Formula  Space group  Case  Method  Remark  Result  observed
cubic Fe2ScTa  Fm-3m, no. 225  -  PW91  doubtful: it includes the strain energy of another functional's geometry  heat of formation -0.2 eV per atom  -
trigonal germanium nitride (Ge3N4)  P31c, no. 159  (0001)-plane biaxial strain: +1.5%  LDA  -  conduction-band effective mass 0.25 m0  -
tetragonal AgBiCs2Sb2  P-4m2, no. 115  -  PBEsol  -  volume 38 Å³ per atom  -
monoclinic strontium aluminum tantalate (Sr2AlTaO6)  C2/m, no. 12  -1.5% [010] uniaxial strain  HSEsol  -  calculated band gap Eg 5.1 eV  -
trigonal sulfur (S)  P3_121, no. 152  -  HSEsol  -  calculated lowest direct band-gap energy E_dir 3.118 eV  -
orthorhombic Co3Cu2Ni3  Pmm2, no. 25  -  EAM (force field)  -  softest optical mode frequency at q = 0 (negative if unstable) 119.5 cm-1  -
lead(II) oxide (PbO)  -  2D form, uniaxial strain of +3% in the sheet plane, transverse to the shortest primitive vector  PBEsol  -  strain energy Es -0.207 meV/atom; uniaxial stress (tension positive) -0.051 N/m  -
B1 lead sulfide  -  -  PBE  -  volume 27 Å³ per atom  volume 25.91 Å³/atom (150 K, diffraction)
rock-salt magnesium sulfide  Fm-3m, no. 225  under 2.5 GPa  PBE  -  static dielectric constant κ 14  MgS (rock salt, Fm-3m) at ambient pressure: static permittivity 11
Hf2S3Se  P3m1  -  PBE+D3(BJ)  -  unit cell dimension a 3.534 Å; unit-cell parameter c 12.23 Å; volumetric mass density 6.679 g/cm^3; mean distance to the closest neighbouring atom 2.575 Å  -
orthorhombic Ge2HfO6Zr  Pmm2, no. 25  -  PBEsol  -  volume 14 Å³ per atom  -
Fe2AsCl  -  sheet, +1.6% uniaxial strain along a shortest lattice vector  PBEsol  -  net magnetization 1.2 μ_B/atom  -
orthorhombic AsISn2  Pmc2_1, no. 26  -1.6% [001] uniaxial strain  rev-vdW-DF2  -  largest As–ligand distance in the first coordination shell 2.788 Å; average strain perpendicular to the loading direction 0.321 %  -
trigonal CNbTa  P3m1, no. 156  +2.4% [1-100] uniaxial strain  PBEsol  -  average DOS within approximately ±0.4 eV of the Fermi level 0.393 states/eV per atom  -
rhombohedral rubidium hexafluoroantimonate (RbSbF6)  R-3, no. 148  (10-10)-plane biaxial strain: +1.2%  PBEsol  -  strain energy Es -0.199 meV/atom; mean in-plane stress (negative in compression) 0.343 GPa  -
Fe3CoPdAu  Amm2  -  PBE  -  average DOS within approximately ±0.2 eV of the Fermi level 0.726 states/eV per atom; spin polarization around the Fermi energy -55.62 %; largest on-site spin moment 2.883 μB  -
AuCuSn2  P-3m1  +1.6% biaxial strain in the (0001) plane  PET-MAD-S 1.6 (machine-learned potential)  -  volume 21 Å³ per atom  -
monoclinic B4Ta2TiV  P2/m, no. 10  -  PBE  -  volume 11 Å³ per atom  -
C  -  sheet, +3.2% biaxial strain in its plane  GFN1-xTB (tight binding)  -  strain energy Es 73.50 meV/atom; average in-plane stress σ2D (+ tensile, − compressive) 13.04 N/m  -
Ti2CrN3  P-3m1  -  MACE-MPA-0 (machine-learned potential)  -  volume 9 Å³ per atom  -
monoclinic Ag3Ir3Mo2W4  Pm, no. 6  -  optB88-vdW  -  average DOS within approximately ±0.4 eV of the Fermi level 0.670 states/eV per atom  -
rhombohedral HfN5Ti2Zr2  R3m, no. 160  (0001)-plane biaxial strain: +1.5%  PBE  -  calculated band gap Eg 0.0 eV  -
GaS  P63mc  +2.25% shear strain between [1-100] and [11-20]  HSE06@PBE  -  calculated band gap Eg 2.1 eV  unstrained GaS (β): band gap 2.5 eV (indirect)
Ga4Al4P3As5  Pm  +0.8% uniaxial strain along [010]  PET-OMat-S (machine-learned potential)  -  strain energy Es 0.462 meV/atom; applied uniaxial stress (σ > 0 for tension) 0.836 GPa  -
WMoO4  P-6m2  -  HSE06@PBE  -  calculated band gap Eg 1.2 eV  -
trigonal AlGaInP3  P3m1, no. 156  (0001)-plane biaxial strain: +2%  PET-OMAD-S+D3(BJ) (machine-learned potential)  -  volume 22 Å³ per atom  -
Ag2Se  Cmce  -  LDA  -  vt (polycrystal) 1.190 km s⁻¹; θD from the mean sound velocity 151.3 K  Ag2Se (P212121): Debye temperature 141 K (298 K)
tetragonal Hf2NbO8Zr  P-4m2, no. 115  -  PBE  -  heat of formation -3.2 eV per atom  -
orthorhombic diruthenium phosphide (Ru2P)  Pnma, no. 62  (001)-plane biaxial strain: -0.5%  SevenNet-l3i5 (machine-learned potential)  -  volume 13 Å³ per atom  unstrained Ru2P (Pnma): volume 13.09 Å³/atom (diffraction)
L10 FeNi  P4/mmm, no. 123  under 9 GPa  PBEsol  -  average DOS within approximately ±0.2 eV of the Fermi level 0.635 states/eV per atom; average Fermi velocity 4.513 10⁵ m/s; spin polarization around the Fermi energy -19.83 %; largest on-site spin moment 2.439 μB  Fe0.5Ni0.5 (alloy, Fm-3m) at ambient pressure: ordered moment 2.54 μB (single crystal, for Fe, 300 K, disordered, neutron scattering)
monoclinic Co3Ni2Si10  C2/m, no. 12  (001) plane strained biaxially by -4.5%, remaining dimensions unchanged  PBEsol  -  mean distance to the closest neighbouring atom 2.219 Å; smallest first-neighbour distance of cobalt 2.210 Å; largest Co–ligand distance in the first coordination shell 2.255 Å  -
tetragonal BiInRh2Sm  I4mm, no. 107  -  PET-OMat-S (machine-learned potential)  -  G_VRH 15.98 GPa; E_VRH 44.36 GPa; c11 75.87 GPa; c12 61.43 GPa; c13 54.46 GPa; c33 104.0 GPa  -